Computed values

## Cd3Al2O6 (space group R3m)
DFT (PBE) results
remark: doubtful
electronic DOS in a window of about ±0.4 eV centered on the Fermi energy: 0.050 states/eV per atom

## TaNbCo4 (space group R-3m), uniaxial strain ∥ [1-100]: -3%, transverse dimensions constant
DFT (PBEsol) results
electronic DOS in a window of about ±0.4 eV centered on the Fermi energy: 1.407 states/eV per atom
largest local magnetic moment (spin contribution): 0.001 μ_B
energy difference ΔE with respect to the unstrained lattice: 17.17 meV/atom
applied uniaxial stress (σ > 0 for tension): -15.33 GPa

## Ta2MoC3 (space group C2/m), uniaxial strain ∥ [001]: +1.5%, transverse dimensions constant
DFT (PBEsol) results
electronic DOS in a window of about ±0.4 eV centered on the Fermi energy: 0.404 states/eV per atom
energy difference ΔE with respect to the unstrained lattice: 4.479 meV/atom
applied uniaxial stress (σ > 0 for tension): 8.868 GPa

## AgBS2 (space group Pmc21)
rev-vdW-DF2 results
electronic DOS in a window of about ±0.4 eV centered on the Fermi energy: 0.137 states/eV per atom

## Li8VO6 (space group R-3)
r2SCAN meta-GGA results
remark: doubtful
electronic DOS in a window of about ±0.4 eV centered on the Fermi energy: 0.191 states/eV per atom
spin polarization around the Fermi energy: 100 %

## AgNbOH3 (space group P-1)
DFT (PBE) results
electronic DOS in a window of about ±0.4 eV centered on the Fermi energy: 0.274 states/eV per atom

## RuCo2PtSi8 (space group R3m), ε_biax = -3% in the (0001) plane
DFT-LDA results
electronic DOS in a window of about ±0.4 eV centered on the Fermi energy: 0.316 states/eV per atom

## TaWSe4 (space group C2/m), (100) plane strained biaxially by +3%, remaining dimensions unchanged
PBE+D3(BJ) results
remark: doubtful
electronic DOS in a window of about ±0.4 eV centered on the Fermi energy: 0.452 states/eV per atom

## Ti3Mo3Co7 (space group R3m), (11-20) plane strained biaxially by +1.5%, remaining dimensions unchanged
DFT (PBEsol) results
electronic DOS in a window of about ±0.4 eV centered on the Fermi energy: 1.411 states/eV per atom
energy difference ΔE with respect to the unstrained lattice: 9.529 meV/atom
direction-averaged in-plane stress σ_ip (positive for tension): 7.868 GPa

## SbVSe4 (space group P63/mmc)
optB86b-vdW results
electronic DOS in a window of about ±0.4 eV centered on the Fermi energy: 0.657 states/eV per atom
spin polarization around the Fermi energy: 38.52 %
largest local magnetic moment (spin contribution): 1.140 μ_B

## Mg4As2S (space group P-6m2), P-6m2 order with 50% unlike pairs
DFT (PBEsol) results
electronic DOS in a window of about ±0.4 eV centered on the Fermi energy: 0.261 states/eV per atom
total energy minus that of the P-6m2 configuration in which 100% of pairs are unlike: 111.0 meV/atom

## TaWMo2Se8 (space group Pmm2), +1.12% shear strain between [100] and [001]
GFN1-xTB (tight binding) results
electronic DOS in a window of about ±0.4 eV centered on the Fermi energy: 0.304 states/eV per atom
energy difference ΔE with respect to the unstrained lattice: 0.444 meV/atom
τ_shear: 0.669 GPa

## NiMnSb (space group I-4m2)
vdW-DF-cx results
remark: not the ground state
electronic DOS in a window of about ±0.4 eV centered on the Fermi energy: 0.578 states/eV per atom
largest local magnetic moment (spin contribution): 3.618 μ_B
experimental value: NiMnSb (F-43m): ordered moment = 3.85 μB (for Mn, XMCD sum rules)

## CoAl2 (space group P-3m1), antiferromagnetic order between adjacent (0001) planes
DFT-LDA results
electronic DOS in a window of about ±0.4 eV centered on the Fermi energy: 0.665 states/eV per atom
largest local magnetic moment (spin contribution): 0.000 μ_B
energy relative to the ferromagnetically initialized state: 1.15 meV per Co atom

## NaLiTi4O6 (space group P-3m1)
DFT (PBE) results
electronic DOS in a window of about ±0.4 eV centered on the Fermi energy: 0.345 states/eV per atom

## In3N2P (space group P3m1)
r²SCAN+D3(BJ) results
electronic DOS in a window of about ±0.4 eV centered on the Fermi energy: 0.084 states/eV per atom

## Ta3Nb3C2N4 (space group Pm)
DFT-LDA results
electronic DOS in a window of about ±0.4 eV centered on the Fermi energy: 0.251 states/eV per atom

## V2MoS6 (space group P42/mnm)
r2SCAN meta-GGA results
electronic DOS in a window of about ±0.4 eV centered on the Fermi energy: 0.704 states/eV per atom

## Au5Cu3Sn8 (space group C2/m), ε_biax = -1.5% in the (001) plane
r2SCAN meta-GGA results
electronic DOS in a window of about ±0.4 eV centered on the Fermi energy: 0.333 states/eV per atom
energy difference ΔE with respect to the unstrained lattice: 3.924 meV/atom
direction-averaged in-plane stress σ_ip (positive for tension): -1.843 GPa

## Pd4GeSi3 (space group Pmc21)
DFT (PBEsol) results
electronic DOS in a window of about ±0.4 eV centered on the Fermi energy: 0.264 states/eV per atom

## SnC8Si (space group P1)
DFT (PBE) results
electronic DOS in a window of about ±0.4 eV centered on the Fermi energy: 0.075 states/eV per atom

## TaNbW2 (space group C2/m), C2/m order with 44% unlike pairs
revTPSS results
electronic DOS in a window of about ±0.4 eV centered on the Fermi energy: 0.713 states/eV per atom

## La4Mn3RuSi4 (space group Pmm2)
DFT (PBEsol) results
electronic DOS in a window of about ±0.4 eV centered on the Fermi energy: 0.839 states/eV per atom
spin polarization around the Fermi energy: -41.54 %
largest local magnetic moment (spin contribution): 1.989 μ_B

## Zn3PBi (space group Pmmm), under 16 GPa
r2SCAN meta-GGA results
electronic DOS in a window of about ±0.4 eV centered on the Fermi energy: 0.198 states/eV per atom

## Cr2As (space group P4/nmm), +2% biaxial strain in the (001) plane
DFT (PBE) results
remark: doubtful
electronic DOS in a window of about ±0.4 eV centered on the Fermi energy: 0.988 states/eV per atom
largest local magnetic moment (spin contribution): 1.519 μ_B
experimental value: unstrained Cr2As (P4/nmm): ordered moment = 1.2 μB (for Cr, 77 K, Cr II site)

## rock-salt InN (space group Fm-3m), started as rocksalt
PBE+D3 results
electronic DOS in a window of about ±0.4 eV centered on the Fermi energy: 0.043 states/eV per atom

## NbMoSe2S2 (space group P3m1), 40% unlike-species pairs, P3m1 ordering
r²SCAN+D3(BJ)-ATM+SOC results
electronic DOS in a window of about ±0.4 eV centered on the Fermi energy: 0.365 states/eV per atom

## Pb2Si6C7Ge (space group P3m1)
DFT-LDA results
electronic DOS in a window of about ±0.4 eV centered on the Fermi energy: 0.124 states/eV per atom

## CuNi4GaSe8 (space group F-43m)
r2SCAN meta-GGA results
electronic DOS in a window of about ±0.4 eV centered on the Fermi energy: 0.573 states/eV per atom

## Sc5Al2P7 (space group C2/m), -2% biaxial strain in the (010) plane
vdW-DF-cx results
electronic DOS in a window of about ±0.4 eV centered on the Fermi energy: 0.160 states/eV per atom
energy difference ΔE with respect to the unstrained lattice: 11.89 meV/atom
direction-averaged in-plane stress σ_ip (positive for tension): -5.598 GPa

## HfZrN2 (space group P4/nmm), ε_biax = -1.2% in the (110) plane
DFT (PBE) results
electronic DOS in a window of about ±0.4 eV centered on the Fermi energy: 0.294 states/eV per atom

## WTi3O8 (space group P2/m)
TPSS results
remark: doubtful
electronic DOS in a window of about ±0.4 eV centered on the Fermi energy: 0.392 states/eV per atom